DFT results

compound, symmetry, case, measured, functional, remark, result
GaAlSbBi, #156, -1.5% isotropic strain within the (0001) plane, -, PET-OMat-S (machine-learned potential), -, "energy relative to the unstrained cell 4.200 meV/atom; mean in-plane stress, positive in tension -1.434 GPa"
CrHgSr2S4, #123, -, -, DFT-PBE, -, largest spin moment on one atom 3.662 μB
Ti2Pd3AlCl2, I-4m2, -, -, optB88-vdW, doubtful: it includes the strain energy of another functional's geometry, formation energy -0.8 eV per atom
CuPtZr2, #123, -, -, DFT-PBEsol, without LO-TO splitting, highest zone-center phonon 225 cm⁻¹
CuRu2Co, #187, -, -, PET-OMat-S (machine-learned potential), -, lowest optical phonon at the zone centre (negative if imaginary) 93.46 cm⁻¹
GaBN2, #160, 5 GPa, -, HSE06@PBE, -, calculated band gap 4.2 eV
ordered Ba0.5Sr0.5PbO3, #44, sheared by +3% between the [100] and [010] axes, -, DFT-PBEsol, -, energy relative to the unstrained cell 1.366 meV/atom; shear stress 0.998 GPa
ScLuO3, #156, -, -, SevenNet-0 (machine-learned potential), -, elastic constant C11 258.7 GPa; elastic constant C12 169.2 GPa; elastic constant C13 115.0 GPa; elastic constant C33 169.2 GPa; elastic constant C44 73.58 GPa
WTa3Se4Te4, P3m1, +1.5% uniaxial strain along [0001], -, rVV10, -, lattice constant a 3.569 Å; lattice constant c 27.73 Å; density 8.433 g/cm³; mean distance to the nearest neighbour 2.707 Å; shortest distance from Ta to its first shell of neighbours 2.627 Å; longest distance from Ta to its first shell of neighbours 2.831 Å
CuYOS, #25, +2.4% isotropic strain within the (001) plane, -, MACE-MPA-0 (machine-learned potential), -, lowest optical phonon at the zone centre (negative if imaginary) 91.01 cm⁻¹
ordered Ge0.5Sn0.5O, #99, lattice parameters set to CdSnO2 values, -, HSE06@PBE, -, calculated smallest direct gap 2.537 eV
GaAlAsSb, R3m, +1.5% biaxial strain in the (0001) plane, -, DFT-PBEsol, -, volume 26 Å³ per atom
TiSi2O6, #21, -, -, PET-OMat-S (machine-learned potential), -, volume 16 Å³ per atom
BiSb3Se6, -, 2D sheet, -, DFT-PBEsol, -, lattice constant a 4.025 Å; lattice constant b 6.982 Å; mean distance to the nearest neighbour 2.805 Å; height between the outermost atoms 6.900 Å
GeSi3O8, P3, -1.5% biaxial strain in the (0001) plane, -, DFT-PBE, -, electron effective mass 0.63 electron masses
CdSe, #154, -, CdSe (P63mc): volume 28.05 Å³/atom (diffraction), DFT (r2SCAN), -, volume 25 Å³ per atom
Hg3AsSe4I, -, 2D sheet, -, HSE06@PBE, -, calculated smallest direct gap 2.724 eV
ordered Ga1.5Al0.5O3, #146, +2.4% axial strain in the [1-100] direction, -, DFT-PBEsol, -, volume 10 Å³ per atom
3R-WS2, #160, -, -, GFN1-xTB (tight binding), doubtful: it relaxed to a cell whose proportions differ from the given one's by over 8%, elastic constant C33 75.85 GPa; elastic constant C44 14.44 GPa
ordered Mg0.75Zn0.25O, #164, "ordering with P-3m1 symmetry, 50% of pairs unlike", -, DFT-PBE, -, volume 11 Å³ per atom
Al2PAs, Cc, -, -, DFT-PBEsol, -, formation energy -0.5 eV per atom
AgLi2Sb, #63, +2.4% isotropic strain within the (001) plane, unstrained AgLi2Sb (F-43m): volume 17.83 Å³/atom (diffraction), DFT (LDA), -, volume 20 Å³ per atom
FeSi-type RuSi, P213, -, -, PET-OMat-S (machine-learned potential), -, bulk modulus 192 GPa
NiFeCo, #156, -, -, optB88-vdW, doubtful: it includes the strain energy of another functional's geometry, formation energy 0.0 eV per atom
Ga3AlN3As, #8, -, -, DFT (r2SCAN), -, density of states within about 0.2 eV of the Fermi level 0.027 states/eV per atom
Be3BaO4, #190, -, -, MACE-MPA-0 (machine-learned potential), -, elastic constant C44 47.55 GPa; Poisson's ratio (Hill average) 0.271; longitudinal speed of sound in a polycrystal 7.131 km/s; transverse speed of sound in a polycrystal 3.994 km/s; elastic Debye temperature 593.4 K
Ti4CN3, Pmmm, at 9 GPa, -, DFT-PBEsol, -, density of states within about 0.4 eV of the Fermi level 0.345 states/eV per atom
ordered InSe0.25S0.75, #156, -, -, PET-OMAD-S+D3(BJ) (machine-learned potential), -, volume 25 Å³ per atom
SnSi5C6, R3, -0.8% biaxial strain in the (0001) plane, -, GFN1-xTB (tight binding), -, volume 11 Å³ per atom
AgNi, #166, -, -, DFT-PBEsol, -, volume 14 Å³ per atom
PtSnSe4, #10, -, -, PBE+D3(BJ), -, mean distance from the Se site to its first shell of neighbours 2.616 Å
ordered YNi4Ga0.5Al0.5, #65, +1% isotropic strain within the (010) plane, -, PET-OMat-S (machine-learned potential), -, volume 14 Å³ per atom